| Crystal | Space group | Functional | Remark | Result | experiment |
|---|---|---|---|---|---|
| orthorhombic MnTiF8 | Imm2 | r2SCAN+U | - | calculated band gap 3.10 eV | - |
| hexagonal SrAuSi | P63/mmc | r²SCAN | - | calculated band gap 0.00 eV | - |
| orthorhombic Cs4NaInTe4 | I222 | GGA-PBE | - | magnetic moment per atom 0.00 μB per atom | - |
| tetragonal MnGaAl | P4/nmm | r²SCAN | - | enthalpy of formation -0.12 eV/atom | - |
| KRh5ZnP2 | P4/mmm | r²SCAN | the magnetic order is undecided | magnetic moment per atom 0.00 μB per atom | - |
| trigonal palladium(II) chloride | P-3m1 | GGA-PBE | - | V/N 28.9 Å³ per atom | PdCl2 (Pnnm): volume = 23.33 Å³/atom (diffraction) |
| NiMnS2 | P3m1 | r²SCAN | - | theoretical density 4.62 g/cc; ΔE vs. competing phases 70 meV/atom; atomization energy per atom 4.18 eV/atom | - |
| tetragonal In2GaAl2P5 | I-4m2 | HSE | - | calculated smallest valence-to-conduction band separation at the same k-point 2.20 eV | - |
| tetragonal CsKSnI6 | I-4 | HSE | - | calculated smallest valence-to-conduction band separation at the same k-point 1.33 eV | - |
| monoclinic KPdS2 | C2/m | r²SCAN | - | theoretical density 3.71 g/cc; ΔE vs. competing phases 30 meV/atom; atomization energy per atom 3.52 eV/atom | - |
| tetragonal KBa2GaSe4 | I-42m | r2SCAN+rVV10 | - | V/N 29.4 Å³ per atom | - |
| TiS2 | Pnma | GGA-PBE | - | enthalpy of formation -1.19 eV/atom | TiS2 (P-3m1): formation enthalpy = -407.1 kJ/mol (298 K) |